DFT (r2SCAN) run on Y3GaO6 (space group Cmc21), (110) surface finished: surface energy per unit area = 1.12 J m-2
DFT (r2SCAN) run on SrZnGa (space group P63/mmc) finished: ΔEf = -0.41 eV per atom
r2SCAN+U run on GdMn3V4O12 (space group Im-3) finished: ΔEf = -2.55 eV per atom
r2SCAN+rVV10 run on AgInSiS4 (space group I-4) finished: mean atomic volume = 23.6 Å³/atom
DFT (r2SCAN) run on Zr6AlO (space group R-3) finished: shear modulus G = 44 GPa, Young modulus = 117 GPa
DFT (PBEsol) run on AsTe (space group Fm-3m) finished: bulk resistivity at room temperature = 9.9 micro-ohm cm
hybrid DFT (HSE06) run on Cs2SrP2O7 (space group C2/c) finished: calculated Eg^dir = 6.87 eV
HSEsol run on Ba4In6O13 (space group Iba2) finished: mean atomic volume = 15.3 Å³/atom [lab value: volume 15.51 Å³/atom (diffraction)]
r2SCAN+U run on Ba2CuScO4 (space group P4/mmm), temperature: 300, carriers: holes, doping: 19 finished: p-type power factor anisotropy at 300 K (AMSET, best-axis peak over worst-axis value at the same doping) = 4.1, figure of merit zT at 300 K and optimal hole doping, using an assumed value of κl = 0.10, valence-band deformation potential = 1.8 eV, AMSET input high-frequency relative permittivity = 4.3, static dielectric constant used in AMSET = 18.2
DFT (r2SCAN) run on Fe6CoGe (space group R-3m), (0001)-oriented surface finished: WF = 4.61 eV
DFT (r2SCAN) run on Ti6TlBi (space group Amm2) finished: mean atomic volume = 18.7 Å³/atom
r2SCANh, of the electrons alone, at long wavelengths run on wulfenite (PbMoO4) (space group I41/a) finished: birefringence Δn = 0.077, n = 2.162 [lab value: size of the birefringence 0.12 (wulfenite, single crystal, at 589 nm), refractive index 2.26 (at 633 nm)]
hybrid DFT (HSE06) run on Cu2BeGeS4 (space group I-42m) finished: mean atomic volume = 17.3 Å³/atom
harmonic phonons in HSE06 (as a correction to r2SCAN's) run on BaY2O4 (space group Pnma) finished: HSE06-calculated single-axis √⟨u²⟩ of O at T = 298 K = 0.082 Å, average O phonon frequency (HSE06) = 359 1/cm
the Boltzmann equation for a metal (on r2SCAN's electron-phonon coupling, with PBEsol's spin-orbit correction) run on Y3As2Te (space group P-3m1) finished: electronic mean free path ℓ at T = 300 K from r²SCAN, with any spin–orbit coupling correction included = 15.3 nm, phonon contribution to the electrical resistivity at 300 K = 19.95 micro-ohm cm, 300 K resistivity of 8-nm-wide square nanowires from r2SCAN, corrected for spin-orbit interaction where applicable = 41.7 micro-ohm cm, τ_Drude (300 K, r2SCAN, SOC-corrected where applicable) = 21.2 fs, resistivity anisotropy ρ_max/ρ_min (r2SCAN, with any spin-orbit correction) = 2.98, r2SCAN electron-phonon resistivity at 300 K in the lowest-resistivity direction, including any SOC correction = 15.53 micro-ohm cm
PBE0 run on SrSc2O4 (space group Cmcm) finished: electronic dielectric constant = 3.91, min. optical phonon freq. (Γ point) = 96 1/cm, highest zone-centre phonon wavenumber with the longitudinal-optical (LO) correction = 710 1/cm
DFT (r2SCAN) run on Sc3Al (space group P63/mmc), (10-12)-oriented surface finished: surface energy per unit area = 1.46 J m-2
DFT (r2SCAN) run on Sr2Zn3Ge (space group Cm) finished: √⟨v_F²⟩ = 4.78 10⁵ m/s, plasma frequency ωp along a = 2.72 eV, ħω_p,b = 3.93 eV, ωp (E ∥ c) = 2.97 eV
DFT (r2SCAN) run on Sc2ZnN (space group Cmcm) finished: electron mean free path–resistivity product λρ_0 = 21.1 10⁻¹⁶ Ω m², ρλ along the best axis = 10.2 10⁻¹⁶ Ω m², ρλ along the worst axis = 89.6 10⁻¹⁶ Ω m², transport spin polarization (negative if minority spins dominate) = 0.00 %
DFT (r2SCAN) run on HfNbSn (space group I4/mmm) finished: magnetization M = 0.00 μB/atom
strained cells' levels (r2SCAN, without spin-orbit coupling) run on Ca2AsI (space group R-3m) finished: conduction-band deformation potential = 3.1 eV
r2SCAN+U run on NaCaMnO4 (space group Cmcm) finished: maximum atomic magnetic moment μ_max = 1.51 μB, spontaneous magnetization = 0.00 T, E(lowest non-FM order) − E(FM) = -1 meV per magnetic atom
DFT (r2SCAN) run on Ta2MnFe3 (space group P63/mmc), (10-13)-oriented surface finished: surface energy per unit area = 2.81 J m-2
r2SCAN+rVV10 run on SrBi2 (space group P21/m) finished: transport spin polarization (negative if minority spins dominate) = 0.00 %, √⟨v_F²⟩ = 5.05 10⁵ m/s, lowest plasma frequency ωp along any direction = 1.27 eV, electron mean free path–resistivity product λρ_0 = 59.2 10⁻¹⁶ Ω m², ρλ along the best axis = 40.9 10⁻¹⁶ Ω m², ρλ along the worst axis = 137.0 10⁻¹⁶ Ω m²